[DFT-LDA] orthorhombic CoRuMoNb (space group Pmmm), (001) biaxial strain, ε = -2.4%: calculated bandgap = 0.00 eV
[PET-OMat-S (machine-learned potential)] Bi2SbSe3 (space group P-3m1): V/N = 27.6 Å3/atom
[r2SCAN+D3(BJ)] trigonal IrTe2 (space group P-3m1): density of states N(E) averaged over approximately E_F ± 0.2 eV = 0.547 states/eV per atom, avg. Fermi velocity v_F = 5.993 10⁵ m/s
[GGA-PBEsol] Si5GeN8 (space group Pm), +1.5% uniaxial strain along [100]: maximum distance from N to its first-shell neighbors = 1.850 Å, average transverse strain = -0.407 %
[GGA-PBEsol] monoclinic Ga6SbPTe4 (space group C2/m): formation energy per atom = -0.15 eV atom⁻¹
[SCAN] cubic MgAu3 (space group Pm-3m): V/N = 16.7 Å3/atom [lab value: MgAu3 (Cmcm): volume = 16.92 Å³/atom (diffraction)]
[GGA-PBEsol] cubic FeCo3 (space group Pm-3m): lattice parameter a = 3.487 Å, crystallographic density D_x = 9.114 g cm⁻³, average distance from each atom to its closest neighbor = 2.465 Å
[r²SCAN] tetragonal CrZrNbN3 (space group I4mm) (remark: not the ground state; doubtful: differences from other cells or methods may come from unequal k-meshes, smearings or other settings): maximum local spin moment = 2.568 Bohr magnetons